Calculated properties

C18H12As4 (P-1) | HSE06+D3(BJ) (remark: doubtful: it includes the strain energy of another functional's geometry) | formation energy: 0.3 eV per atom
tetragonal Zn<sub>3</sub>FeS<sub>4</sub> (I-42m) | HISS | net magnetic moment: 0.5 μB per atom
orthorhombic Sc<sub>2</sub>MnNi<sub>3</sub> (Cmmm) | DFT (r2SCAN) (remark: doubtful: it includes the strain energy of another functional's geometry) | formation energy: -0.4 eV per atom
orthorhombic BaAu (Pnma) | DFT (PBEsol) | volume: 32 Å³ per atom [measured: volume = 32.83 Å³/atom (diffraction)]
monoclinic Sr<sub>2</sub>SnO<sub>2</sub>S<sub>2</sub> (C2/m) | DFT (r2SCAN) | lattice constant a: 12.18 Å | lattice constant b: 3.831 Å | lattice constant c: 7.024 Å | density: 4.621 g/cm³ | mean distance to the nearest neighbour: 2.302 Å | β of the conventional cell: 121.2 °
cubic CaYCu<sub>4</sub> (F-43m) | PET-MAD-S 1.6 (machine-learned potential) (remark: without LO-TO splitting) | highest zone-center phonon frequency: 207 cm⁻¹
rhombohedral Zn<sub>2</sub>Ga<sub>3</sub>AlO<sub>8</sub> (R-3m), strained +1.8% in shear between [1-100] and [0001] | mBJ | mean electron effective mass: 0.37 electron masses
rhombohedral Cs<sub>2</sub>Rb<sub>2</sub>KCuP<sub>2</sub> (R-3m) | MACE-MPA-0 (machine-learned potential) | volume: 35 Å³ per atom
rhombohedral BiOF (bismuth oxide fluoride) (R-3m), strained +3% in shear between [1-100] and [0001] | r2SCAN+D4 | energy relative to the unstrained cell: 1.459 meV/atom | shear stress: 1.027 GPa
ZnI<sub>2</sub> (zinc diiodide), 2D sheet | DFT (r2SCAN) | electron affinity: 4.0 eV
orthorhombic LuSe<sub>5</sub> (Cmcm), -3% equibiaxial strain in (010) | rev-vdW-DF2 | volume: 25 Å³ per atom
Mn3Ni (P-4m2) | MACE-MPA-0 (machine-learned potential) | bulk modulus: 116 GPa
orthorhombic Fe<sub>3</sub>AlB<sub>4</sub> (Pmmm) | OFR2 | net magnetic moment: 0.5 μB per atom
trigonal Ir<sub>2</sub>CoPdSi<sub>2</sub> (P3m1), -1% equibiaxial strain in (0001) | r2SCAN+rVV10 | density of states within about 0.4 eV of the Fermi level: 0.490 states/eV per atom | spin polarisation near the Fermi level: -24.32 % | largest spin moment on one atom: 1.619 μB | energy relative to the unstrained cell: 3.292 meV/atom | mean in-plane stress, positive in tension: -3.879 GPa
orthorhombic RbPaF<sub>6</sub> (Cmme), at 5 gigapascals | r2SCAN+D3(BJ) | calculated band gap: 4.5 eV
monoclinic NaMg<sub>2</sub>AlSeS<sub>3</sub> (Cm), biaxially strained by +2% in the (010) plane, cell otherwise fixed | GLLB-SC (remark: doubtful) | hole mass (harmonic mean over directions): 2.236 m_e